zircon-type ZrSiO4, (110) face, 7.0 Å slab; SevenNet-0 (machine-learned potential); surface energy: 1.13 J/m2
MgCd2ZnS4 in P3m1, neutral Zn vacancy, 32-atom cell, from the pure elements; PBE (remark: doubtful: it includes the strain energy of another functional's geometry); formation energy: 4.02 eV
HfSiO4 in Pmn21; PBEsol; shear modulus (Hill average): 127.0 GPa; Young's modulus (Hill average): 324.7 GPa; Poisson's ratio (Hill average): 0.278; longitudinal speed of sound in a polycrystal: 7.473 km/s; transverse speed of sound in a polycrystal: 4.142 km/s; elastic Debye temperature: 635.2 K [lab value: HfSiO4 (I41/amd): Young's modulus = 297 GPa (powder, nanoindentation)]
ZrSSe, neutral selenium vacancy defect (v_{Se}) (site 2 of 3) in a sheet, relative to the pure elements, supercell of 24 atoms; PBE (remark: doubtful); formation energy: 2.48 eV